Simulation summary

At the r²SCAN level, CsVAs2O8 (C2/m) shows a net moment of 0.00 μB per atom.
Experimentally, BaTiO3 (P4mm) has an electron mass of 6.5 m_e (n-type). According to GGA-PBE, cubic BaTiO3 (Pm-3m) (remark: doubtful: the differences between the cells may be largely numerical noise or rounding) has a mean electron mass of 0.60 electron masses.
At the GGA-PBEsol level, CuMnSb (No. 119) (biaxially strained by +1% in the (001) plane) shows a net moment of 0.00 μB per atom.
In experiments on Ni (Fm-3m), the shear modulus is 80 GPa, the Young's modulus is 207 GPa (fcc, average) and the C11 is 254 GPa (single crystal, mean of published measurements). At the GGA-PBEsol level, Ni (Fm-3m) shows a density of states within about 0.2 eV of the Fermi level of 1.662 states/eV per atom, a mean Fermi velocity of 2.839 10⁵ m/s, a spin polarisation near the Fermi level of -79.29 %, a shear modulus (Hill average) of 106.5 GPa, a Young's modulus (Hill average) of 276.4 GPa and an elastic constant C11 of 316.4 GPa.